Task: estimate the PBEsol result for hexagonal Ni2In.
Answer: mean atomic volume 13.4 Å³ per atom
When it is measured, the volume is 13.56 Å³/atom (diffraction).

Q: What does PBEsol give for tetragonal GaBN2 (#115)?
A: The mean atomic volume is 8.4 Å³ per atom.

Task: estimate the r2SCAN result for tetragonal intermetallic Hf5In2Sn (#139).
Answer: mean atomic volume 21.4 Å³ per atom

Task: estimate the SevenNet-0 (machine-learned potential) result for trigonal Zr6C2N (#162).
Answer: mean atomic volume 17.2 Å³ per atom

Task: estimate the r2SCAN result for tetragonal intermetallic Zr4Al (#139).
Answer: mean atomic volume 21.8 Å³ per atom

Q: What does MEAM (force field) give for CSi4 (Imm2) (+1.5% biaxial strain in the (001) plane)?
A: The mean atomic volume is 16.4 Å³ per atom.

Task: estimate the TM result for trigonal Mg4Hg2STe5 (#156).
Answer: mean atomic volume 25.1 Å³ per atom

Q: What does PBEsol give for monoclinic intermetallic Al2W3Ni (#5) (at p = 8 GPa)?
A: The mean atomic volume is 14.0 Å³ per atom.

Task: estimate the rev-vdW-DF2 result for Ge4OF6 (R3).
Answer: mean atomic volume 19.7 Å³ per atom

Task: estimate the PET-OMat-S (machine-learned potential) result for rhombohedral HgIn4Sb4Se (#160).
Answer: mean atomic volume 35.6 Å³ per atom

Task: estimate the MACE-MPA-0+D3(BJ) (machine-learned potential) result for Ti3Al (P63/mmc) (-1% biaxial strain in the (11-20) plane).
Answer: mean atomic volume 15.9 Å³ per atom
In experiments on unstrained Ti3Al (P63/mmc), the volume is 16.72 Å³/atom (300 K, diffraction).

Q: What does EAM (force field) give for tetragonal intermetallic Fe6PtNi (#123) (P4/mmm site ordering, fraction of unlike pairs = 33%) (remark: doubtful: it relaxed to a cell whose proportions differ from the given one's by over 8%)?
A: The mean atomic volume is 11.5 Å³ per atom.

Q: What does PBEsol give for trigonal Cd6Hg2Se5Te3 (#156)?
A: The mean atomic volume is 30.6 Å³ per atom.

Q: What does r2SCAN give for monoclinic Ge3Si (#11) (biaxially strained by -1% in the (001) plane)?
A: The mean atomic volume is 21.7 Å³ per atom.

Q: What does HSE06 give for orthorhombic intermetallic TiRhPtCu (#47) (at p = 6 GPa)?
A: The mean atomic volume is 13.4 Å³ per atom.

Q: What does PET-OMat-S (machine-learned potential) give for cubic intermetallic TiCo5 (#216)?
A: The mean atomic volume is 12.0 Å³ per atom.